Computed values

PET-MAD-S 1.6+D3(BJ) (machine-learned potential) gives Cd2HgZn3S6 (P3m1) (remark: without LO-TO splitting) a highest zone-center phonon of 351 cm⁻¹. MACE-MPA-0 (machine-learned potential) predicts that BaGd2O3 (P-3m1) (remark: not the ground state) has a lowest optical phonon at the zone centre (negative if imaginary) of 63.46 cm⁻¹. r²SCAN+SOC gives CaTi2Ir2 (I4/mmm) a formation energy of -0.80 eV per atom. DFT-LDA gives L12 PtAu₃ (remark: without LO-TO splitting) a highest zone-center phonon of 169 cm⁻¹. DFT (r2SCAN) gives Ge₄SSeTe₂ (R3m) (P = 1.5 GPa) a volume of 24.0 Å³ per atom. DFT (PBEsol) predicts that ZnAl₂SiO₆ (R3) has a formation energy of -2.65 eV per atom. DFT-LDA gives Sn₄Ge₇C (P3m1) (remark: doubtful: it includes the strain energy of another functional's geometry) a formation energy of 0.38 eV per atom. hybrid DFT (HSE06) predicts that Cd₆S₅Se (P3̄m1) has a calculated smallest direct gap of 1.029 eV. ωB97X gives RbCdIrBr₄Cl₂ (C2) (+1.2% (100) biaxial strain) a calculated smallest direct gap of 8.388 eV. DFT (PBEsol) predicts that PbCd₂S₃ (Imm2) (+4.5% uniaxial strain parallel to [001]) has a volume of 27.8 Å³ per atom. M11 gives lead hafnate (R3m) a calculated band gap of 9.47 eV. Measurements on PbHfO3 (perovskite, Pbam) find a band gap of 3.4 eV (optical measurement). DFT (r2SCAN) predicts that Zn₄STe₃ (Pmm2) has a calculated band gap of 1.41 eV. PET-OMat-S+D3(BJ) (machine-learned potential) gives Na₂GeMoN₄ (I4̄) (+1.6% uniaxial strain parallel to [001]) a volume of 14.1 Å³ per atom. DFT (PBEsol) predicts that Ca₄AgZn (P4/mmm) has a calculated band gap of 0.00 eV. DFT (PBEsol) predicts that CoRh₃Si₈ (P422) has a density of states within about 0.4 eV of the Fermi level of 0.323 states/eV per atom, a shear modulus (Hill average) of 79.89 GPa, a Young's modulus (Hill average) of 210.6 GPa, a highest zone-centre vibration of the computed cell of 429.4 cm⁻¹, an energy of mixing from CoSi2 and RhSi2 in the I4/mcm structure of 16.49 meV/atom and a Poisson's ratio (Hill average) of 0.318. HSE03+SOC gives Rb₄SSe (P4/mmm) (-1% (001) biaxial strain) (remark: without LO-TO splitting) a highest zone-center phonon of 160 cm⁻¹.